Computed values

[MACE-MPA-0 (machine-learned potential)] B1 Ga4 N6 Sc1 (P3m1, trigonal): volume = 11 Å³ per atom
[MACE-MPA-0+D3(BJ) (machine-learned potential)] Hf1 O6 Sr2 Zr1 (C2/m, monoclinic): volume = 14 Å³ per atom
[PET-OMat-S (machine-learned potential)] Bi1 Sb1 (P2/m, monoclinic): volume = 35 Å³ per atom
[r2SCAN] Bi2FeAlO6 (R3), +2% biaxial strain in the (0001) plane (remark: not the ground state): volume = 12 Å³ per atom
[LAK] PdNiGe2 (Pmn21), -0.8% biaxial strain in the (010) plane: volume = 15 Å³ per atom
[PBE] Al6 Cu1 Ru2 (C2/m, monoclinic), P = 5 GPa: volume = 14 Å³ per atom
[PBEsol] pyrochlore La2Ti2O7 (Fd-3m), +1% biaxial strain in the (110) plane: volume = 13 Å³ per atom [measured: unstrained La2Ti2O7 (P21): volume 12.65 Å³/atom (diffraction)]
[PET-OMAD-S (machine-learned potential)] As1 B4 N3 (Pmm2, orthorhombic): volume = 7 Å³ per atom